{"formula": "YN (yttrium(III) nitride)", "sg": "P6₃/mmc", "case": "initialized in the wurtzite phase", "xc": "B3LYP", "calculated smallest direct gap [eV]": 2.475, "measured": "YN (Fm-3m): smallest direct gap = 1.45 eV (powder, optical absorption edge)"}
{"formula": "InScN₂", "sg": "R3̄m", "case": "(0001)-plane biaxial strain: -2%", "xc": "DFT (PBEsol)", "lattice constant a [Å]": 3.187, "lattice constant c [Å]": 15.75, "density [g/cm³]": 6.754, "mean distance to the nearest neighbour [Å]": 2.241, "shortest distance from N to its first shell of neighbours [Å]": 2.222, "longest distance from N to its first shell of neighbours [Å]": 2.299}
{"formula": "Mg3Cu5", "sg": "C222", "xc": "EAM (force field)", "volume [Å³/atom]": 16.0}
{"formula": "Sb₂S₃ (antimony(III) sulfide)", "case": "2D slab", "xc": "PBE0@PBE", "ionization potential [eV]": 6.53}
{"formula": "Sn₂ZnNa₆", "sg": "C2/m", "case": "(010)-plane biaxial strain: -1.6%", "xc": "r2SCAN meta-GGA", "longest distance from Zn to its first shell of neighbours [Å]": 2.550, "strain normal to the (010) plane [%]": 0.540}
{"formula": "Ga₅P₄As", "sg": "I4̄m2", "xc": "WC", "calculated smallest direct gap [eV]": 1.420, "measured": "GaP0.8As0.2 (alloy, F-43m): smallest direct gap = 2.44 eV (polycrystal, 1e+17 carriers per cm³, 300 K, electroreflectance)"}
{"formula": "MoW₃S₇Te", "case": "2D slab, +1.2% in-plane biaxial strain", "xc": "DFT (PBE)", "hole mass (harmonic mean over directions) [m_e]": 2.337, "energy relative to the unstrained cell [meV/atom]": 3.970, "mean in-plane stress, positive in tension [N/m]": 1.834}
{"formula": "GeSiO₄", "sg": "Imm2", "case": "under 7.5 GPa pressure", "xc": "r2SCAN meta-GGA", "volume [Å³/atom]": 15.6}
{"formula": "SiC (carborundum)", "sg": "Pm", "xc": "BLYP", "density of states within about 0.2 eV of the Fermi level [states/eV per atom]": 0.230}
{"formula": "Rb₂BrI", "sg": "P4/mmm", "xc": "DFT (PBE)", "shear modulus (Hill average) [GPa]": 5.69, "Young's modulus (Hill average) [GPa]": 14.80, "elastic constant C11 [GPa]": 29.27, "elastic constant C12 [GPa]": 3.68, "elastic constant C13 [GPa]": 4.05}
{"formula": "ScAl3O6", "sg": "R3", "xc": "rigid-ion Morse (force field)", "remark": "without LO-TO splitting", "highest zone-center phonon [cm-1]": 878}
{"formula": "InAlN₂", "sg": "P3m1", "xc": "DFT-LDA", "density [g/cm³]": 5.582, "mean distance to the nearest neighbour [Å]": 1.940, "lattice constant a [Å]": 3.283, "lattice constant c [Å]": 5.412, "mean distance from the Al site to its 4 nearest neighbours [Å]": 1.942}
{"formula": "PtZrS₄", "sg": "P2/m", "case": "(100)-plane biaxial strain: -1.5%", "xc": "PET-OMAD-S+D3(BJ) (machine-learned potential)", "energy relative to the unstrained cell [meV/atom]": 3.454, "mean in-plane stress, positive in tension [GPa]": -2.079}
{"formula": "YGaN₂", "sg": "Cm", "xc": "HSE06@PBE", "calculated band gap [eV]": 2.26}
{"formula": "RuMo", "sg": "P4/mmm", "xc": "DFT (PBE)", "volume [Å³/atom]": 14.8}
{"formula": "SnGe₂Se₂Te", "sg": "P3m1", "xc": "rev-vdW-DF2", "formation energy [eV/atom]": -0.26}